First-principles data

r2SCAN+D3(BJ) predicts that V_{Hf}^{0} in HfNbS4 (#164) (calculated in a cell of 24 atoms) has an average outward relaxation of the first-neighbor shell around the defect of 0.029 Å and a maximum host-atom displacement Δr_max of 0.038 Å.

PBE0@PBE gives the (11-20) facet of In2GaP3 (#156) (slab thickness = 6.1 Å) a valence band maximum below the vacuum level of 6.03 eV.

SevenNet-0 (machine-learned potential) gives Cs3Mg3Br7Cl2 (C2/m) a volume of 33.1 A^3/atom.

PBEsol+D3(BJ) predicts that cubic GaP has a volume of 20.1 A^3/atom. In experiments on it, the volume is 20.24 Å³/atom (diffraction).

HSE06@PBE predicts that a nanosheet of ordered SnSe0.5Te0.5 (#11) (1 monolayer) has a CBM depth below vacuum of 3.17 eV.

rev-vdW-DF2 predicts that a neutral W-on-Se antisite (site 1 of 3) in W2SSe3 (P-3m1) (36-atom cell) has a maximum site-projected spin moment of 1.129 μ_B.

PET-MAD-S 1.6 (machine-learned potential) predicts that the (111) facet of Fe (#225) (slab thickness = 9.8 Å) has a surface energy σ of 2.90 J/m². In the lab, Fe (Im-3m) shows a mean surface energy of 2.1 J/m² (generally measured just below the melting point).

DFT (PBE) gives Sr2OI2 (#72) an electron effective mass m* of 0.30 m0.

DFT (PBEsol) predicts that the (10-10) surface of CrMnTe2 (P-3m1) (14.2 Å film) has an E_vac − E_F of 4.59 eV.

DFT (PBEsol) predicts that In3As2P (#36) has an isotropic shear modulus μ (Hill approximation) of 27.14 GPa, a modulus of elasticity (Hill average) of 70.45 GPa, a Poisson's ratio ν_H in the Hill approximation of 0.298, an empirically estimated Vickers hardness of 4.098 GPa, a polycrystalline longitudinal sound velocity of 4.201 km/s and a v_t (polycrystal) of 2.254 km/s.

PBEsol+D3(BJ) predicts that hexagonal La2O2S has a calculated band gap E_g of 2.93 eV.

DFT (PBE) predicts that the (100) surface of beta-MnO2 (P42/mnm) (11.1 Å film) (remark: not the ground state) has a calculated band gap E_g of 0.00 eV. In experiments on bulk MnO2 (pyrolusite, P42/mnm), the band gap is 0.25 eV.